Compound, Space group, Theory, Result, lab value
GaCuSrSi2, I-4m2, r2SCAN, volumetric mass density 4.99 g cm⁻³, -
La2ZnIn3, Cm, r2SCAN, incompressibility 58 GPa, -
Y2SrF8, C2/m, HSE06, "theoretical smallest direct band-gap energy E_g,dir 9.47 eV; theoretical band gap in the presence of spin-orbit coupling 9.41 eV", -
BaGeSb, P-6m2, r2SCAN+rVV10, reflectance at 450 nm 49 %; reflectance at 550 nm 39 %; reflectance at 633 nm 35 %; reflectance at 650 nm 34 %, -
AuCuRhY, Pmmm, r2SCAN, volume per atom 16.9 A^3/atom, -
elemental lead, Fm-3m, r2SCAN, bare conduction-electron plasma energy E_p 9.43 eV; energy of the lowest plasmon mode 12.53 eV; onset of interband transitions 0.69 eV; −ε_1/ε_2 at 633 nm 0.41; solar-weighted absorptance of an optically thick sample 23 %; visible light transmittance of a 10 nm film 14 %, plasma energy = 7.36 eV (Drude fit by eye to infrared optical constants)
InPd2Np2, P4/mbm, r2SCAN, magnitude of the In quadrupole coupling constant 112 MHz; highest-frequency In NQR line 18.5 MHz, -
BiAu9Ca2, R-3m, r2SCAN, real part of the dielectric function at 633 nm -7.5; imaginary relative permittivity (2nk) at 633 nm 19, -